{"formula": "Sr2ScAgO6", "sg": "Fm-3m", "xc": "DFT (LDA)", "computed electronic band gap [eV]": 0.5}
{"formula": "Ti3C2N", "sg": "Immm", "xc": "vdW-DF3-opt2", "computed electronic band gap [eV]": 0.0}
{"formula": "ordered SnSe0.25S0.75", "sg": "Pm", "case": "-3.6% equibiaxial strain in (010), other strain components zero", "xc": "DFT-HSE06", "computed electronic band gap [eV]": 0.6, "experiment": "SnSe0.25S0.75 (alloy, orthorhombic, Pnma): smallest direct gap = 1.2 eV (film, UV-Vis transmission)"}
{"formula": "Ga5In3N7As", "sg": "P3m1", "xc": "DFT-HSE06", "computed electronic band gap [eV]": 0.0}
{"formula": "Ti3NbC3", "sg": "Cmcm", "xc": "HISS", "computed electronic band gap [eV]": 0.0}
{"formula": "SrCaMg4O6", "sg": "C2/m", "case": "under biaxial strain of +1.5% in the (001) plane", "xc": "DD-RSH-CAM", "computed electronic band gap [eV]": 6.4}
{"formula": "ZrRhAl5", "sg": "P4/mmm", "case": "under biaxial strain of -0.8% in the (100) plane", "xc": "DFT-HSE06", "computed electronic band gap [eV]": 0.0}
{"formula": "VSnPtSe6", "sg": "Cm", "case": "ferromagnetic", "xc": "HSE12", "computed electronic band gap [eV]": 0.0}
{"formula": "NiS2", "sg": "P63mc", "xc": "HSE06+D3(BJ)", "computed electronic band gap [eV]": 0.0, "experiment": "NiS2 (cubic pyrite, Pa-3): band gap = 0.3 eV (300 K, optical studies)"}
{"formula": "Al2B4NAs5", "sg": "Cm", "xc": "rSCAN", "computed electronic band gap [eV]": 0.2}
{"formula": "In5AlP4Sb2", "sg": "Cm", "case": "uniaxial [010] strain of -0.5%", "xc": "DFT-HSE06", "computed electronic band gap [eV]": 0.4}
{"formula": "TiAl2", "sg": "Cmcm", "xc": "PBEsol+DMFT", "computed electronic band gap [eV]": 0.0}
{"formula": "C2F6Hg2O6S2", "sg": "P-1", "case": "at p = 3 GPa", "xc": "HSE06+D3(BJ)", "computed electronic band gap [eV]": 4.9}
{"formula": "C18H10Cl2O2S2", "sg": "P-1", "case": "at p = 3 GPa", "xc": "r2SCAN+D3(BJ)", "computed electronic band gap [eV]": 1.3, "experiment": "C18H10Cl2O2S2 (P-1) at ambient pressure: optical gap = 2.08 eV (295 K, optical spectroscopy)"}
{"formula": "Nb2Ga", "sg": "I4/mmm", "xc": "PBEsol+DMFT", "computed electronic band gap [eV]": 0.0}
{"formula": "Al5N3PAs", "sg": "R3m", "case": "at p = 5 GPa", "xc": "DFT-HSE06", "computed electronic band gap [eV]": 0.0}